First-principles data

ThReB4 (Cmmm); PET-OMat-S (machine-learned potential); E_f -0.54 eV/atom
TaSn3Se8 (C2/m); SevenNet-l3i5 (machine-learned potential) (remark: doubtful: it includes the strain energy of another functional's geometry); E_f -0.47 eV/atom
MnCoF4 (Cmmm); PBEsol (remark: not the ground state); E_f -1.91 eV/atom
Sn2CSi9 (P3); PBE; E_f 0.15 eV/atom
Ga7As3PSb3 (P1); PBEsol (remark: doubtful: it includes the strain energy of another functional's geometry); E_f -0.21 eV/atom
Nb6InPb (Pm-3); PET-MAD-S 1.6 (machine-learned potential); E_f -0.03 eV/atom
Ge2BiSbS5 (Cm); PBEsol; E_f -0.27 eV/atom
Hf3ZrNb2C3N3 (Pm); PET-OMat-S (machine-learned potential); E_f -1.28 eV/atom
ordered Mg0.5Zn0.5O (Cm); SevenNet-l3i5 (machine-learned potential); E_f -2.04 eV/atom
β-silicon nitride; PBE (remark: doubtful); E_f -1.10 eV/atom [lab value: formation enthalpy -828 kJ/mol (powder, 298.15 K, fluorine combustion calorimetry)]
RhAsI (P3m1), sheet, 1 layer; r2SCAN (remark: doubtful: it includes the strain energy of another functional's geometry); E_f -0.21 eV/atom
C14 TaMn2; r2SCAN (remark: doubtful: it includes the strain energy of another functional's geometry); E_f 0.05 eV/atom [lab value: formation enthalpy -43 kJ/mol, or -0.15 eV per atom (give or take 0.026, by direct synthesis calorimetry)]
2H-aluminum nitride; LAK (remark: doubtful: it includes the strain energy of another functional's geometry); E_f -1.61 eV/atom [lab value: formation enthalpy -318.6 kJ/mol (hexagonal)]
InBP2 (P3m1); PBEsol; E_f 0.14 eV/atom
bismuth oxyselenide (I4/mmm); PBE+D4 (remark: doubtful: it includes the strain energy of another functional's geometry); E_f -1.10 eV/atom [lab value: formation enthalpy -437.7 kJ/mol (298 K, temperature dependence of measured decomposition pressure)]
Ti2AuCu (P4mm); PBEsol; E_f -0.33 eV/atom
ordered GaSe0.625S0.375 (P3m1); PBE+D3(BJ); E_f -0.61 eV/atom
BaSrTiNbO6 (Pmmm); PBE; E_f -2.99 eV/atom
Zr2TiN3 (Immm); LDA (remark: doubtful: it includes the strain energy of another functional's geometry); E_f -2.21 eV/atom
MoO3-II (P21/m), sheet, 1 layer; rev-vdW-DF2; E_f -2.05 eV/atom
InGaSbBi (R3m); WC (remark: doubtful: it includes the strain energy of another functional's geometry); E_f 0.00 eV/atom
Na2H6SeSO10 (P1); MACE-MPA-0 (machine-learned potential); E_f -1.38 eV/atom
GeScSbSe4 (R3m), 2D form, 1 layer; PBE+D2 (remark: doubtful: it includes the strain energy of another functional's geometry); E_f -0.41 eV/atom
PbNiI4 (C2/m); rev-vdW-DF2; E_f -0.61 eV/atom
ordered Zr0.5Ti0.5 (C2/m); MACE-MPA-0 (machine-learned potential); E_f 0.05 eV/atom
SiGeN2O (Cc); SevenNet-0 (machine-learned potential); E_f -1.14 eV/atom
In2GaAsP2 (Cc); PET-OMat-S (machine-learned potential); E_f -0.27 eV/atom
orthorhombic tridymite (SiO2) (C2221); LDA (remark: doubtful: it includes the strain energy of another functional's geometry); E_f -3.13 eV/atom [lab value: SiO2 (low quartz, P3121): formation enthalpy -910.86 kJ/mol (298.15 K, fluorine combustion calorimetry)]
rock salt zirconium monocarbide (Fm-3m); PET-MAD-S 1.6 (machine-learned potential); E_f -1.05 eV/atom [lab value: formation enthalpy -45 kcal/mol (298 K)]
Al2In2BP5 (Cm); r2SCAN; E_f -0.38 eV/atom
InGaBAlP4 (Pm); PET-MAD-S 1.6 (machine-learned potential); E_f -0.32 eV/atom
ordered Hf0.5Ti0.5SSe (P2/m); LDA (remark: doubtful: it includes the strain energy of another functional's geometry); E_f -1.39 eV/atom